Computed values

Q: What does GGA-PBE give for InBPAs [R3m]?
A: The volume is 19.6 Å³/atom.

Q: What does Tersoff (force field) give for 10H-silicon carbide [#156] (at 10 GPa)?
A: The volume is 9.7 Å³/atom.
In experiments on SiC (P3m1) at ambient pressure, the volume is 10.34 Å³/atom (diffraction).